GFN1-xTB (tight binding) gives δ′-Ti2N [I41/amd] (-2% biaxial strain in the (100) plane) a volume of 12.1 Å³/atom. When unstrained Ti2N (I41/amd) is measured, the volume is 12.58 Å³/atom (diffraction).
mBEEF predicts that Sr2SiAl7 [#115] has a volume of 21.9 Å³/atom.
GGA-PBEsol predicts that GaAsO4 [#82] has a volume of 16.4 Å³/atom. Experimentally, GaAsO4 (P3121) has a volume of 13.61 Å³/atom (173 K, diffraction).
PET-OMat-S (machine-learned potential) predicts that Cs2VI3F [#71] has a volume of 38.7 Å³/atom.
r²SCAN predicts that TlKF2 [#166] has a volume of 20.1 Å³/atom.
SevenNet-0 (machine-learned potential) predicts that CoNi3 [#123] has a volume of 10.9 Å³/atom.
DFT-LDA gives cubic CaSiO3 perovskite [Pm-3m] a volume of 8.9 Å³/atom. As measured, CaSiO3 (P-1) has a volume of 12.18 Å³/atom (diffraction).
mBEEF gives ordered RbLiTe0.75Se0.25 [#107] a volume of 31.2 Å³/atom.
r²SCAN+D3(BJ) gives Zn3Sb6SeS2 [Cm] a volume of 27.8 Å³/atom.
GGA-PBEsol predicts that Al3InN4 [P-43m] has a volume of 11.6 Å³/atom.
GGA-PBEsol predicts that Cu2ZnSiS2Se2 [#42] (pressure: 4 GPa) has a volume of 18.2 Å³/atom.
HSE predicts that ordered Mg0.75Cd0.25ZnZr [#107] has a volume of 19.7 Å³/atom.
GGA-PBEsol gives LuZrTi2P2 [I4mm] (-0.75% biaxial strain in the (001) plane) a volume of 16.4 Å³/atom.
HISS gives TiNbPtAl5 [Pmm2] a volume of 15.5 Å³/atom.
BEEF-vdW predicts that FeNi3S4 [#215] has a volume of 17.6 Å³/atom.
HSE gives Zr3SnO8 [#8] a volume of 14.5 Å³/atom.
PET-MAD-S 1.6 (machine-learned potential) gives AuCu5 [#123] a volume of 12.6 Å³/atom.
AM05 predicts that Ti2Co3Al [#123] has a volume of 12.2 Å³/atom.
HSE06+D3 predicts that ordered AlTeCl0.5Br0.5 [#8] has a volume of 33.9 Å³/atom.
PET-OMat-S+D3(BJ) (machine-learned potential) gives ordered K1.5Rb0.5AgBi [#6] a volume of 35.6 Å³/atom.
HSE predicts that TiIrAl3 [#156] has a volume of 16.7 Å³/atom.
PET-MAD-S 1.6 (machine-learned potential) predicts that Mg3Sc [#194] has a volume of 22.9 Å³/atom.
BEEF-vdW predicts that La2Pd2Sn [#71] has a volume of 25.2 Å³/atom.
DFT-LDA predicts that CBrN [#59] (pressure: 6 GPa) has a volume of 15.0 Å³/atom.